Calculated properties

Compound & Symmetry & System & experimental value & Functional & Remark & Result \\
\hline
Hf3Mg3NiPd5 & Cmm2 & P = 16 GPa & - & r²SCAN & without LO-TO splitting & highest optical phonon frequency at Γ 332 1/cm \\
MgN2Si & Cm & - & - & PBEsol & - & mean atomic volume 11 Å3/atom \\
Al5PSb4 & R3m & at 1.5 GPa & - & HSE03 & - & theoretical lowest direct bandgap 0.807 eV \\
CuLiNa2O2 & I4/mmm & - & - & PBEsol & - & bulk modulus B_0 53 GPa \\
GaIn3O12Sc4 & P-1 & - & - & r²SCAN & - & conduction-band effective mass 0.46 m_0 \\
BrCsF6 & R-3m & - & - & HSE06 & - & theoretical lowest direct bandgap 5.418 eV \\
Li2BaSrSb2 & P-3m1 & - & - & PBEsol & - & E_f -1.0 eV per atom \\
MgCd2HgSe4 & I-42m & - & - & HSE06 & - & mean atomic volume 28 Å3/atom \\
Co2GaGe2 & P-3m1 & - & - & PET-OMat-S (machine-learned potential) & - & elastic modulus C44 49.79 GPa; Hill-averaged Poisson ratio 0.324; speed of sound (longitudinal, polycrystalline) 5.091 km/s; transverse sound velocity v_t of the polycrystalline aggregate 2.599 km/s; Debye temperature derived from elastic moduli 360.6 K \\
Se2Ti3 & I4/mmm & - & - & LAK & doubtful: it includes the strain energy of another functional's geometry & E_f -0.9 eV per atom \\
Ir3NiRu2Sc6 & C2/m & - & - & vdW-DF3-opt2 & doubtful: it includes the strain energy of another functional's geometry & ΔH_mix relative to Sc2RuIr (P4/mmm) and Sc2NiIr (P4/mmm) -18.40 meV atom⁻¹ \\
ZnTiO3 & Cmc21 & +1.5% uniaxial strain along [010] & - & r²SCAN & - & longest O–neighbour distance in the first coordination sphere 2.144 Å; mean transverse strain ε_trans -0.370 % \\
CGe4Si & P3m1 & P = 4.5 GPa & - & r²SCAN & - & unit-cell edge length a 3.689 Å; c 9.117 Å; mass per unit volume 5.110 g/cm3; ⟨d_NN⟩ 2.179 Å; minimum first-shell distance around Si 2.298 Å; longest Si–neighbour distance in the first coordination sphere 2.370 Å \\
zinc-blende ZnS & F-43m & -1% uniaxial strain along [001] & unstrained ZnS (F-43m): volume = 19.78 Å³/atom (diffraction) & Stillinger-Weber (force field) & - & mean atomic volume 20 Å3/atom \\
N3Sc2Zr & Immm & - & - & SevenNet-l3i5 (machine-learned potential) & - & lowest zone-center optical phonon frequency (negative if imaginary) 168.2 1/cm \\
CdF6Na3 & R3 & - & - & r²SCAN & without LO-TO splitting & highest optical phonon frequency at Γ 398 1/cm \\
CHf2In & R-3m & - & CHf2In (P63/mmc): density = 11.57 g/cm³ (theoretical density from lattice parameters) & r²SCAN & - & mass per unit volume 11.43 g/cm3; ⟨d_NN⟩ 2.484 Å; unit-cell edge length a 3.314 Å; c 22.18 Å; mean bond length between the Hf site and its 3 nearest neighbours 2.268 Å \\
Mg5SSe4 & I4/mmm & +0.75% biaxial strain in the (001) plane & - & evGW@r²SCAN & - & theoretical lowest direct bandgap 3.640 eV \\
AlNbO6Sn2 & Pmm2 & - & - & LDA & - & reciprocal of the direction-averaged inverse hole effective mass 0.471 m_0 \\
AsI3Zn3 & Pm & - & - & PET-OMAD-S (machine-learned potential) & - & mean atomic volume 30 Å3/atom \\
BaCdGa3 & I-4m2 & - & - & PBEsol & - & elastic modulus C33 84.21 GPa; elastic modulus C44 41.94 GPa; Hill-averaged Poisson ratio 0.251; speed of sound (longitudinal, polycrystalline) 3.727 km/s; transverse sound velocity v_t of the polycrystalline aggregate 2.150 km/s; Debye temperature derived from elastic moduli 250.2 K \\
Br2Cl2CsInRb2 & P2/m & - & - & LDA & doubtful & reciprocal of the direction-averaged inverse hole effective mass 1.923 m_0 \\
B2InNb2 & Cmmm & - & - & PBEsol & - & bulk modulus B_0 161 GPa \\
Ag & Fm-3m & +0.8% uniaxial strain along [111] & unstrained Ag (Fm-3m): volume = 17.06 Å³/atom (diffraction) & WC & - & mean atomic volume 17 Å3/atom \\
FeO6Sr2Ta & Fm-3m & - & - & r²SCAN & not the ground state & magnetization M 0.5 μ_B/atom \\
Ca3S5Se3Zn5 & P3m1 & - & - & LAK & - & theoretical lowest direct bandgap 2.028 eV \\
CuInSr & C2/m & - & - & HSE06 & - & theoretical band gap 0.0 eV \\
Fe5S4 & I4/m & - & - & PBEsol & - & E_f -0.5 eV per atom \\
HfO3Sr & C2/m & - & HfO3Sr (cubic perovskite, Pm-3m): band gap = 6.1 eV & HISS & - & theoretical band gap 6.1 eV \\
AuCaCu & Imm2 & - & - & HSE06 & - & Debye temperature derived from elastic moduli 212.4 K \\
face-centered cubic Pt & - & ε_biax = +0.75% in the (111) plane & - & MEAM (force field) & - & strain energy E_s 1.743 meV atom⁻¹; mean in-plane stress (negative in compression) 2.436 GPa \\
MgRh2V & P4/mmm & - & - & r²SCAN & - & N(E) within ~0.2 eV of E_F 0.991 states/eV per atom; ⟨v_F⟩ 3.117 10⁵ m/s; polarization-averaged intraband plasma energy 4.914 eV; unscreened plasma energy in the basal plane 4.296 eV; Drude plasma energy ħω_p along the c axis 5.961 eV; mean ρ_0 × λ over crystal directions 7.847 10⁻¹⁶ Ω m² \\